DFT results

## ordered Mg$_{0.25}$Zn$_{0.75}$O (P3m1), uniaxial strain ∥ [0001]: -1%
PBE results
remark: without LO-TO splitting
highest phonon wavenumber at q = 0 (without LO–TO splitting): 571 cm⁻¹

## B1 PbTe, uniaxial strain ∥ [111]: -1.5%
PBE results
remark: without LO-TO splitting
highest phonon wavenumber at q = 0 (without LO–TO splitting): 34 cm⁻¹
expt.: unstrained PbTe (rocksalt, Fm-3m): highest zone-centre phonon 25.81 cm⁻¹ (single crystal, 100 K, inelastic neutron scattering)

## PdSiAs (F-43m)
MACE-MPA-0 (machine-learned potential) results
remark: without LO-TO splitting
highest phonon wavenumber at q = 0 (without LO–TO splitting): 177 cm⁻¹

## ordered Mg$_{0.75}$Zn$_{0.25}$Se (P3m1)
PET-OMAD-S (machine-learned potential) results
remark: without LO-TO splitting
highest phonon wavenumber at q = 0 (without LO–TO splitting): 315 cm⁻¹

## WMoS$_2$Se$_2$ (P$\bar{6}$m2), -0.5% isotropic strain within the (0001) plane
PBE+D3(BJ) results
remark: without LO-TO splitting
highest phonon wavenumber at q = 0 (without LO–TO splitting): 458 cm⁻¹

## zinc-blende Si$_{0.5}$Ge$_{0.5}$ (F$\bar{4}$3m), +0.8% isotropic strain within the (110) plane
GFN1-xTB (tight binding) results
remark: without LO-TO splitting
highest phonon wavenumber at q = 0 (without LO–TO splitting): 329 cm⁻¹
expt.: Si0.5Ge0.5 (diamond-type random alloy, Fd-3m): highest zone-centre phonon 490 cm⁻¹ (film, 300 K, Raman scattering)

## 4H-Ge (P6$_3$/mmc), +1.5% isotropic strain within the (10$\bar{1}$0) plane
PBEsol results
remark: doubtful: the k-mesh, or the interpolation on it, may be too coarse; without LO-TO splitting
highest phonon wavenumber at q = 0 (without LO–TO splitting): 283 cm⁻¹
expt.: Ge (Fd-3m): highest zone-centre phonon 300 cm⁻¹ (at room temperature, by Raman spectroscopy, on intrinsic Ge)

## ordered Al$_{0.75}$In$_{0.25}$P (P$\bar{4}$3m), uniaxial strain ∥ [001]: -0.5%
PBE+D3(BJ) results
remark: without LO-TO splitting
highest phonon wavenumber at q = 0 (without LO–TO splitting): 438 cm⁻¹

## HfN (hafnium nitride) (P6$_3$/mmc), uniaxial strain ∥ [0001]: +1.2%
PBEsol results
remark: without LO-TO splitting
highest phonon wavenumber at q = 0 (without LO–TO splitting): 646 cm⁻¹

## Bi2FeAlO6 (R3)
MACE-MPA-0 (machine-learned potential) results
remark: without LO-TO splitting
highest phonon wavenumber at q = 0 (without LO–TO splitting): 616 cm⁻¹

## α-MoB$_2$ (P6/mmm)
PET-OMat-S (machine-learned potential) results
remark: without LO-TO splitting
highest phonon wavenumber at q = 0 (without LO–TO splitting): 855 cm⁻¹

## SrZrNi$_4$P$_4$ (strontium zirconium nickel phosphide) (C2/m)
PBEsol results
remark: without LO-TO splitting
highest phonon wavenumber at q = 0 (without LO–TO splitting): 418 cm⁻¹